DFT (PBEsol) run on antifluorite disodium selenide, P = 2 GPa finished: me* = 0.23 m0
PW91 run on SrI2 [Fm-3m] finished: volume per atom = 43.7 Å³/atom [measured: SrI2 (Pbca): volume = 41.45 Å³/atom (diffraction)]
LAK run on trigonal CaAl2C2 [#164] finished: harmonic mean of the directional hole effective masses = 0.484 m0
DFT (PBEsol) run on zinc telluride, [111] axis strained uniaxially by +2% finished: bulk modulus = 49 GPa [measured: unstrained ZnTe (cubic ZnS type, F-43m): bulk modulus = 51 GPa (mean cation polyhedral modulus, equals crystal's by symmetry)]
rSCAN run on gallium monophosphide, biaxially strained by +0.75% in the (001) plane (remark: doubtful: the k-points may have missed a band edge, or a crossing of bands) finished: me* = 0.33 m0 [measured: unstrained GaP (zincblende, F-43m): electron mass = 0.35 m_e]
PBE+D3(BJ) run on 2H-stannic sulfide, P = 1 GPa finished: volume per atom = 21.8 Å³/atom
DFT (r2SCAN) run on kotulskite (PdTe) [P63/mmc] finished: volume per atom = 21.7 Å³/atom [measured: volume = 21.17 Å³/atom (diffraction)]
hybrid DFT (HSE06) run on rock-salt NaCl [Fm-3m], at 8 GPa finished: computed bandgap = 7.54 eV [measured: NaCl (NaCl structure, Fm-3m) at ambient pressure: band gap = 8.6 eV]
DFT (PBEsol) run on hexagonal LaCu2 [#191], [0001] axis strained uniaxially by +1.6% finished: volume per atom = 19.9 Å³/atom [measured: unstrained LaCu2 (P6/mmm): volume = 20.81 Å³/atom (diffraction)]
PW91 run on trigonal NiCuAl3 [#156] finished: volume per atom = 14.5 Å³/atom
DFT (LDA) run on cubic Sc2ZnCd [#225] finished: ΔHf = -0.36 eV per atom
DFT (PBEsol) run on hexagonal AlCu [#194] finished: Debye temperature (elastic) = 434.5 K
WC run on orthorhombic B2NP [#26] finished: volume per atom = 8.6 Å³/atom
MACE-MPA-0 (machine-learned potential) run on cubic CaNiCl3 [#221] finished: G_VRH = 9.75 GPa, Hill Young's modulus EH = 27.55 GPa, C11 = 74.82 GPa, C12 = 41.99 GPa, C44 = 6.78 GPa, Poisson's ratio (Hill) = 0.413
DFT (LDA) run on tetragonal Al2PSb [#115] finished: volume per atom = 23.9 Å³/atom
DFT (PBEsol) run on elemental rhodium finished: volume per atom = 13.5 Å³/atom [measured: volume = 13.75 Å³/atom (diffraction)]